{"formula": "HfZrReCu", "sg": "F-43m", "xc": "r2SCAN+rVV10", "volume [A^3/atom]": 17}
{"formula": "Sr2BiGaO6", "sg": "R-3", "xc": "r²SCAN", "volume [A^3/atom]": 13}
{"formula": "SrGaC3", "sg": "R-3m", "xc": "r²SCAN", "volume [A^3/atom]": 15}
{"formula": "LiSbO3", "sg": "Pnna", "xc": "r²SCAN", "volume [A^3/atom]": 11, "expt.": "volume 10.78 Å³/atom (diffraction)"}